Q: What does PET-MAD-S 1.6+D3(BJ) (machine-learned potential) give for NaGaCr2O8 (#12)?
A: The cell volume per atom is 13 Å^3/atom.

Task: estimate the PBEsol result for WRuIr2O8 (#35) (uniaxial strain ε = +3% along [100]).
Answer: cell volume per atom 11 Å^3/atom

Task: estimate the HSE06 result for AgSbS2 (Pnma).
Answer: cell volume per atom 24 Å^3/atom
Experiment gives AgSbS2 (C2/c) a volume of 23.17 Å³/atom (diffraction).

Task: estimate the HSE06 result for AgCd2GaS2Se2 (#8).
Answer: cell volume per atom 25 Å^3/atom

Task: estimate the r2SCAN result for ordered Hf1.5Ti0.5CS (#164) (under biaxial strain of -1.2% in the (0001) plane).
Answer: cell volume per atom 14 Å^3/atom

Q: What does r2SCAN give for MgMn2GeO6 (#146) (remark: not the ground state)?
A: The cell volume per atom is 10 Å^3/atom.

Task: estimate the r2SCAN result for Ga4Al3P6As (R3m).
Answer: cell volume per atom 21 Å^3/atom

Q: What does LDA give for MnP-type ZrTe?
A: The cell volume per atom is 23 Å^3/atom.
Experiment gives ZrTe (Pnma) a volume of 24.20 Å³/atom (293 K, diffraction).

Task: estimate the rev-vdW-DF2 result for C2HgN2Se2 (C2/m) (at 1 GPa).
Answer: cell volume per atom 20 Å^3/atom

Task: estimate the PET-OMat-S (machine-learned potential) result for Sc5YGaN7 (#160).
Answer: cell volume per atom 12 Å^3/atom

Q: What does OFR2 give for Sc3Zn4Si2 (P-62m)?
A: The cell volume per atom is 16 Å^3/atom.

Q: What does r2SCAN give for CoAgAl5 (#160)?
A: The cell volume per atom is 15 Å^3/atom.

Task: estimate the MACE-MPA-0 (machine-learned potential) result for Ti2TaMo (#123).
Answer: cell volume per atom 17 Å^3/atom

Q: What does MACE-MPA-0 (machine-learned potential) give for ordered MgSe0.5Te0.5 (#8) (atomic ordering with Cm symmetry)?
A: The cell volume per atom is 31 Å^3/atom.

Q: What does TPSS give for Ta2O5 (#12) (pressurized to 12 GPa)?
A: The cell volume per atom is 13 Å^3/atom.
Measurements on Ta2O5 (Pmmm) at ambient pressure find a volume of 12.73 Å³/atom (diffraction).

Q: What does PBEsol give for Cr2Ir (C2/m)?
A: The cell volume per atom is 12 Å^3/atom.